Calculated properties

G0W0 with the Bethe-Salpeter equation (from r2SCAN) predicts that β-B₂O₃ (remark: estimated for the indirect exciton, with the direct one at 11.24 eV) has a theoretical G0W0+BSE optical gap of 10.97 eV. In experiments on B2O3 (phase not stated), the band gap is 9.0 eV.
G0W0 with the Bethe-Salpeter equation (from r2SCAN) predicts that LaI₃ (Cmcm) (remark: estimated for the indirect exciton, with the direct one at 3.57 eV) has a theoretical G0W0+BSE optical gap of 3.32 eV. In the lab, it shows a band gap of 3.3 eV.
G0W0 with the Bethe-Salpeter equation (from r2SCAN) gives TiNBr (Pca21) a theoretical G0W0+BSE optical gap of 3.19 eV, a lowest direct exciton energy (G0W0+BSE) of 3.21 eV and a theoretical exciton binding energy Eb accounted for in the optical band gap of 0.43 eV.
G0W0 with the Bethe-Salpeter equation (from r2SCAN) predicts that tetragonal WSrO₄ has a theoretical G0W0+BSE optical gap of 5.21 eV, a lowest direct exciton energy (G0W0+BSE) of 5.21 eV and a theoretical exciton binding energy Eb accounted for in the optical band gap of 1.87 eV.
G0W0 with the Bethe-Salpeter equation (from r2SCAN) gives H₇O₁₇K₃S₄ (P1) a theoretical G0W0+BSE optical gap of 8.37 eV, a lowest direct exciton energy (G0W0+BSE) of 8.38 eV and a theoretical exciton binding energy Eb accounted for in the optical band gap of 1.36 eV.
G0W0 with the Bethe-Salpeter equation (from r2SCAN) gives beta-ZrNCl (remark: estimated for the indirect exciton, with the direct one at 2.86 eV) a theoretical G0W0+BSE optical gap of 2.53 eV. In the lab, it shows a band gap of 3.0 eV.
G0W0 with the Bethe-Salpeter equation (from r2SCAN) predicts that Rb₂S₂ (Immm) (remark: estimated for the indirect exciton, with the direct one at 2.74 eV) has a theoretical G0W0+BSE optical gap of 2.50 eV.
G0W0 with the Wannier-Mott model (from r2SCAN) gives MgBaAsH (P31m) (remark: with the Wannier-Mott model standing in for that equation, estimated for the indirect exciton, with the direct one at 2.85 eV) a theoretical G0W0+BSE optical gap of 2.52 eV.
G0W0 with the Bethe-Salpeter equation (from r2SCAN) predicts that BeSiO₃ (Pbcm) (remark: estimated for the indirect exciton, with the direct one at 8.57 eV) has a theoretical G0W0+BSE optical gap of 8.37 eV.
G0W0 with the Wannier-Mott model (from r2SCAN) gives LiBaP (P-6m2) (remark: with the Wannier-Mott model standing in for that equation) a theoretical G0W0+BSE optical gap of 1.49 eV.
G0W0 with the Wannier-Mott model (from r2SCAN) predicts that NbLa₂SiN₅ (Cc) (remark: with the binding by the Wannier-Mott model) has a theoretical G0W0+BSE optical gap of 1.42 eV.
G0W0 with the Bethe-Salpeter equation (from r2SCAN) predicts that LaPO4 (I41/amd) has a theoretical G0W0+BSE optical gap of 7.76 eV, a lowest direct exciton energy (G0W0+BSE) of 7.76 eV and a theoretical exciton binding energy Eb accounted for in the optical band gap of 0.78 eV. Experiment gives LaPO4 (P21/c) a band gap of 8.7 eV.
G0W0 with the Bethe-Salpeter equation (from r2SCAN) gives GaBP₂O₈ (I-4) a theoretical G0W0+BSE optical gap of 8.12 eV, a lowest direct exciton energy (G0W0+BSE) of 8.17 eV and a theoretical exciton binding energy Eb accounted for in the optical band gap of 1.20 eV.
G0W0 with the Bethe-Salpeter equation (from r2SCAN) predicts that Ca₂PCl (R-3m) has a theoretical G0W0+BSE optical gap of 2.55 eV, a lowest direct exciton energy (G0W0+BSE) of 2.60 eV and a theoretical exciton binding energy Eb accounted for in the optical band gap of 0.41 eV.
G0W0 with the Bethe-Salpeter equation (from r2SCAN) gives vaterite-type YBO₃ (C2/c) a theoretical G0W0+BSE optical gap of 7.35 eV, a lowest direct exciton energy (G0W0+BSE) of 7.37 eV and a theoretical exciton binding energy Eb accounted for in the optical band gap of 0.95 eV.
G0W0 with the Bethe-Salpeter equation (from r2SCAN) gives alpha-BaB₂O₄ a theoretical G0W0+BSE optical gap of 6.63 eV, a lowest direct exciton energy (G0W0+BSE) of 6.73 eV and a theoretical exciton binding energy Eb accounted for in the optical band gap of 0.86 eV. In the lab, BaB2O4 (R3c) shows a band gap of 6.2 eV (direct).
G0W0 with the Bethe-Salpeter equation (from r2SCAN) gives Li₃PS₄ (I-42m) a theoretical G0W0+BSE optical gap of 4.18 eV, a lowest direct exciton energy (G0W0+BSE) of 4.18 eV and a theoretical exciton binding energy Eb accounted for in the optical band gap of 0.88 eV.
G0W0 with the Bethe-Salpeter equation (from r2SCAN) predicts that dolomite-type MgCd(CO3)2 (R-3) (remark: estimated for the indirect exciton, with the direct one at 6.07 eV) has a theoretical G0W0+BSE optical gap of 5.28 eV.
G0W0 with the Bethe-Salpeter equation (from r2SCAN) predicts that YBS₃ (Pna2₁) (remark: estimated for the indirect exciton, with the direct one at 3.27 eV) has a theoretical G0W0+BSE optical gap of 3.20 eV.
G0W0 with the Bethe-Salpeter equation (from r2SCAN) predicts that KCl₃ (Pnma) has a theoretical G0W0+BSE optical gap of 3.02 eV, a lowest direct exciton energy (G0W0+BSE) of 3.11 eV and a theoretical exciton binding energy Eb accounted for in the optical band gap of 2.43 eV.
G0W0 with the Bethe-Salpeter equation (from r2SCAN) gives MgAl2H8 (C2/m) (remark: estimated for the indirect exciton, with the direct one at 5.29 eV) a theoretical G0W0+BSE optical gap of 5.02 eV.
G0W0 with the Bethe-Salpeter equation (from r2SCAN) predicts that CsScS2 (I-42d) has a theoretical G0W0+BSE optical gap of 4.09 eV, a lowest direct exciton energy (G0W0+BSE) of 4.09 eV and a theoretical exciton binding energy Eb accounted for in the optical band gap of 0.81 eV.
G0W0 with the Bethe-Salpeter equation (from r2SCAN) predicts that rock-salt SrSe (Fm-3m) (remark: estimated for the indirect exciton, with the direct one at 4.36 eV) has a theoretical G0W0+BSE optical gap of 3.76 eV. Experiment gives it a band gap of 3.81 eV (NaCl structure, 2 K, indirect, X-Gamma).
G0W0 with the Bethe-Salpeter equation (from r2SCAN) gives Ti₂CaN₂Cl₄ (C2/m) (remark: estimated for the indirect exciton, with the direct one at 2.84 eV) a theoretical G0W0+BSE optical gap of 2.71 eV.